compound, space group, system, theory, remark, result, experimental value
AlPtW6, "Pm-3, No. 200", "+1.5% biaxial strain parallel to (001), zero out-of-plane strain", revPBE, -, theoretical band gap 0.00 eV, -
AlN4ScY2, "R-3m, No. 166", (10-10) in-plane biaxial strain of +0.5%, GGA-PBE, -, volume 12.4 Å³ per atom, -
MgSe2Zn, "P3m1, No. 156", -, MS2, -, theoretical smallest direct gap 2.113 eV, -
HfLi8O6, "R-3, No. 148", (0001) in-plane biaxial strain of -0.8%, MACE-MPA-0 (machine-learned potential), -, "energy relative to the unstrained cell 0.786 meV/atom; mean in-plane stress, positive in tension -1.750 GPa", -
Ni4P4SrZr, "C2/m, No. 12", under 9 GPa pressure, GGA-PBEsol, -, density of states within about 0.2 eV of the Fermi level 0.311 states/eV per atom, -
WSSe, P-3m1, -1.2% biaxial strain in the (0001) plane, GFN1-xTB (tight binding), -, volume 17.6 Å³ per atom, -
Mo4S5SeTe2, "P3m1, No. 156", under 2 GPa pressure, r2SCAN+D3(BJ), -, lattice constant a 3.255 Å; lattice constant c 24.99 Å; density 6.362 g/cm³; mean distance to the nearest neighbour 2.463 Å, -
nickel selenide (NiSe), "P42/mmc, No. 131", "uniaxially strained by +3% along [001], zero transverse strain", r2SCAN+SOC, -, mean Fermi velocity 1.451 10⁵ m/s, -
As2CuY, "P4/nmm, No. 129", -, MACE-MPA-0 (machine-learned potential), -, volume 19.0 Å³ per atom, "volume = 18.67 Å³/atom (293 K, diffraction)"
MnNi6O8, "R-3m, No. 166", (0001) in-plane biaxial strain of +1%, PBEsol+U, -, net moment 0.20 μB per atom, -
Al2BiLaO6, "I-42m, No. 121", -, GGA-PBE, -, mean electron mass 0.31 electron masses, -
GeSi, "Pmma, No. 51", under 6 GPa pressure, Tersoff (force field), without LO-TO splitting, top optical phonon 557 cm⁻¹, "Si0.5Ge0.5 (diamond-type random alloy, Fd-3m): highest zone-centre phonon = 490 cm⁻¹ (film, 300 K, Raman scattering)"
MoSe2Te2W, "P3m1, No. 156", shear strain of +2.25% between the [11-20] and [0001] directions, SevenNet-0+D3(BJ) (machine-learned potential), -, energy relative to the unstrained cell 0.380 meV/atom; shear stress 0.233 GPa, -
BrCu2N, "P-4m2, No. 115", -, GGA-PBEsol, -, density of states within about 0.2 eV of the Fermi level 0.570 states/eV per atom; mean Fermi velocity 4.621 10⁵ m/s, -
C5Si4Sn, "R3m, No. 160", (10-10) in-plane biaxial strain of -1.2%, DFT-LDA, -, "energy relative to the unstrained cell 5.188 meV/atom; mean in-plane stress, positive in tension -6.187 GPa", -
Rh, Fm-3m, -, PET-MAD-S 1.6 (machine-learned potential), -, volume 13.8 Å³ per atom, volume = 13.75 Å³/atom (diffraction)